Compound  Symmetry  Case  Theory  Remark  Result  observed
davemaoite (CaSiO3)  Pm-3m, No. 221  -  WC  -  hole eff. mass (directional harmonic avg.) 0.873 m0  -
cubic Sc-Ir-Cd compound ScIr2Cd  Fm-3m, No. 225  -  HSEsol  -  computed bandgap energy 0.00 eV  -
rhombohedral Cd3HgS2Se2  R3m, No. 160  -  hybrid DFT (HSE06)  -  computed minimum direct band gap 1.173 eV  -
AuCl3  P21/c  +0.75% biaxial strain in the (001) plane  r²SCAN+D3(BJ)  doubtful: two programs disagree under rev-vdW-DF2  b lattice parameter 11.02 angstrom  AuCl3 (P21/c): a = 6.57, b = 11.04, c = 6.44 Å (X-ray cell quoted from Acta Cryst. 11, on the paper's own axes)